DFT results

When Hf2Mo2C3 (R3m) is calculated with DFT-PBE, the average volume per atom is 12.8 Å³/atom.
When In4Ga3PAs6 (R3m) ([0001] axis strained uniaxially by -1%) is calculated with DFT-PBE, the average volume per atom is 26.5 Å³/atom.
When rock-salt PbSe (Fm-3m) (+2% biaxial strain in the (001) plane) is calculated with DFT-r2SCAN, the average volume per atom is 30.4 Å³/atom. In experiments on unstrained PbSe (Fm-3m), the volume is 28.71 Å³/atom (diffraction).
When Nb4CN3 (Cmm2) is calculated with DFT (LDA), the average volume per atom is 10.6 Å³/atom.
We ran CHGNet 0.3.0 (machine-learned potential) on ZrTiNbN3 (Imm2) (-1.6% equibiaxial strain in (001)) and found that its average volume per atom is 10.8 Å³/atom.
When FePtPdNi (Pmmm) (+2.4% equibiaxial strain in (100)) is calculated with EAM (force field), the average volume per atom is 12.9 Å³/atom.
We ran rVV10 on PdO8ICl (R3) and found that its average volume per atom is 14.8 Å³/atom.
We ran r2SCAN+rVV10 on NbTe2 (P63/mmc) and found that its average volume per atom is 26.8 Å³/atom. Experimentally, NbTe2 (C2/m) has a volume of 26.20 Å³/atom (diffraction).